formula; space group; system; measured; theory; remark; result
monoclinic Co3ZrGe2Si2; Pm; -; -; MACE-MPA-0 (machine-learned potential); -; volume per atom 13.9 Å^3/atom
monoclinic Nb2Rb3S11; C2/c; at the lattice parameters of K3Nb2S11; -; DSH; -; calculated energy band gap 3.03 eV
monoclinic BAl3As2P2; Pm; -; -; SevenNet-0 (machine-learned potential); -; lowest zone-center optical phonon frequency (negative if imaginary) 77.83 cm⁻¹
trigonal Sn3In3Au4; P3m1; -; -; DFT (PBEsol); -; volume per atom 23.1 Å^3/atom
monoclinic ZnHgMg2Te4; Pm; -; -; DFT (r2SCAN); -; formation energy -0.70 eV atom⁻¹
trigonal CdHgMg2Se4; P3m1; -; -; hybrid DFT (HSE06); -; calculated energy band gap 1.50 eV
CoNi4; R-3m; -; -; PBEsol+DMFT; -; "maximum PM-phase persistent d-shell moment 0.931 μB; largest instantaneous d-shell magnetic moment 1.653 μB; effective mass enhancement 2.232"
tetragonal GeBi2Te4; I-4m2; -; GeBi2Te4 (R-3m): band gap 0.2 eV; hybrid DFT (HSE06); -; calculated energy band gap 0.21 eV
rhombohedral HgNiF6; R-3; -; -; DFT (r2SCAN); -; "elastic modulus C33 73.83 GPa; elastic modulus C44 25.72 GPa; νH 0.341; vL (polycrystal) 3.149 km/s; transverse elastic wave velocity in the polycrystal 1.548 km/s; θD from elastic constants 222.7 K"
orthorhombic Ti4Sr4O11; Amm2; -; -; vdW-DF-cx; doubtful: it includes the strain energy of another functional's geometry; formation energy -3.47 eV atom⁻¹
alpha-SeO2; -; under uniaxial strain of -3.6% in the [100] direction; -; r2SCAN+D3(BJ); -; calculated direct band gap 4.089 eV
trigonal Pt4Co3Fe3; P3m1; -; -; DFT (r2SCAN); -; volume per atom 13.3 Å^3/atom
monoclinic Zn6Cd3MgS10; Pm; -; -; hybrid DFT (HSE06); -; formation energy -0.92 eV atom⁻¹
Pb5SnS5Se; Pm; -; -; hybrid DFT (HSE06); doubtful: the cell may not be fully relaxed; calculated direct band gap 0.481 eV
orthorhombic CdK2Ge; Cmcm; -; -; AM05; doubtful: the gap is so narrow that the bands may be crossed or inverted; calculated energy band gap 0.09 eV
rhombohedral Nb2Ti2C3; R-3m; -; -; hybrid DFT (HSE06); -; formation energy -0.77 eV atom⁻¹
AuCuHgSnTe4; I-4; -; -; SevenNet-0 (machine-learned potential); without LO-TO splitting; top zone-centre optical mode 154 cm⁻¹
Sr2CuH6; P-3m1; -; -; DFT (PBEsol); -; "crystallographic density Dx 4.207 g/cm3; mean NN distance 1.915 Å; lattice constant a 5.119 Å; c-axis length 4.258 Å; avg. NN distance at the Cu site (6 neighbors) 1.732 Å"
orthorhombic Cu6SiGe; Pmm2; -3% [100] uniaxial strain, lateral dimensions fixed; -; DFT (PBEsol); -; "electronic density of states near the Fermi level (within about 0.2 eV) 0.267 states/eV per atom; strain energy 9.451 meV per atom; uniaxial stress σ (positive in tension) -8.555 GPa"
orthorhombic GaCdPd10As2; Pmmm; ε_biax = +1% in the (100) plane, all other strains zero; -; DFT (PBEsol); -; "electronic density of states near the Fermi level (within about 0.4 eV) 0.340 states/eV per atom; strain energy 3.364 meV per atom; mean biaxial stress (tension positive) 3.521 GPa"
cubic Fe5Ti; F-43m; -; -; DFT (PBEsol); -; magnetization M 1.57 μB per atom
cubic RhCaAs; P2_13; -; -; SCAN+rVV10; -; volume per atom 21.0 Å^3/atom
SnZrSSe3; -; free-standing 2D crystal; -; DFT (PBEsol); -; E_vac − EF 5.85 eV
monoclinic MnAgNaTe2; Cm; under 1 GPa; -; hybrid DFT (HSE06); -; calculated energy band gap 1.86 eV